Computed values

| crystal | space group | system | experimental value | theory | remark | result |
|---|---|---|---|---|---|---|
| CoHfGe2 | P4/nmm | - | - | DFT (PBEsol) | without LO-TO splitting | highest zone-center phonon 310 cm-1 |
| Cu3LaB | Pm-3m | - | - | DFT (r2SCAN) | - | density of states within about 0.2 eV of the Fermi level 0.548 states/eV per atom |
| TaCa2NaO5 | Immm | - | - | vdW-DF3-opt2 | - | volume 14.1 Å³/atom |
| Ca2Sr6N4Se | R3m | - | - | hybrid DFT (HSE06) | - | calculated band gap 0.72 eV |
| GaRuSr2 | R3m | at a pressure of 4.5 GPa | - | rev-vdW-DF2 | - | density of states within about 0.2 eV of the Fermi level 0.852 states/eV per atom; mean Fermi velocity 2.953 10⁵ m/s |
| WRu2Ir | Ama2 | - | - | DFT (PBEsol) | - | elastic Debye temperature 483.5 K |
| ZrTiAg2In2 | P-4m2 | - | - | HISS | - | volume 21.5 Å³/atom |
| ScZn2 | Fd-3m | - | - | DFT (LDA) | - | density of states within about 0.4 eV of the Fermi level 0.912 states/eV per atom |
| CuSbSe | Pmn2_1 | - | - | DFT (r2SCAN) | - | volume 21.4 Å³/atom |
| InAuSb | P3m1 | - | - | hybrid DFT (HSE06) | doubtful: it includes the strain energy of another functional's geometry | formation energy -0.04 eV/atom |
| L21 SnPd2Y | - | at a pressure of 7.5 GPa | SnPd2Y (Fm-3m) at ambient pressure: volume = 18.96 Å³/atom (diffraction) | DFT (r2SCAN) | - | volume 18.2 Å³/atom |
| hexagonal boron nitride | - | - | highest zone-centre phonon = 1367 cm⁻¹ (hexagonal, AA' stacking, infrared spectroscopy) | rev-vdW-DF2 | without LO-TO splitting | highest zone-center phonon 1339 cm-1 |
| Cu4Si | I4/m | under uniaxial strain of +2.25% in the [001] direction, other dimensions fixed | - | hybrid DFT (HSE06) | - | density of states within about 0.2 eV of the Fermi level 0.192 states/eV per atom; energy relative to the unstrained cell 3.440 meV/atom; uniaxial stress, positive in tension 3.997 GPa |
| TiAgSn | P63/mmc | - | - | MACE-MPA-0 (machine-learned potential) | - | shear modulus (Hill average) 31.67 GPa; Young's modulus (Hill average) 84.94 GPa; Poisson's ratio (Hill average) 0.341; longitudinal speed of sound in a polycrystal 4.071 km/s; transverse speed of sound in a polycrystal 2.001 km/s; elastic Debye temperature 249.8 K |
| CaCoRuGe2 | I-4m2 | - | - | PBEsol+DMFT | - | largest lasting moment of a d shell in the paramagnet 0.164 μB; largest instantaneous moment of a d shell 1.429 μB; mass enhancement of the quasiparticles 1.238 |
| ScInAu2Se3S | P1 | - | - | DFT (PBEsol) | doubtful | static dielectric constant 20.5 |